First-principles data

We ran DFT (r2SCAN) on layered perovskite Sr2RuO4 (I4/mmm) (no spin) and found that its volume is 14 Å³ per atom. As measured, Sr2RuO4 (I4/mmm) has a volume of 13.56 Å³/atom (diffraction). We ran DFT (r2SCAN) on tetragonal Nb3Si2 (P4/mbm) and found that its surface energy of the lowest termination of the easiest face is 1.77 J/m² and its work function of the lowest termination of the easiest face is 4.54 eV.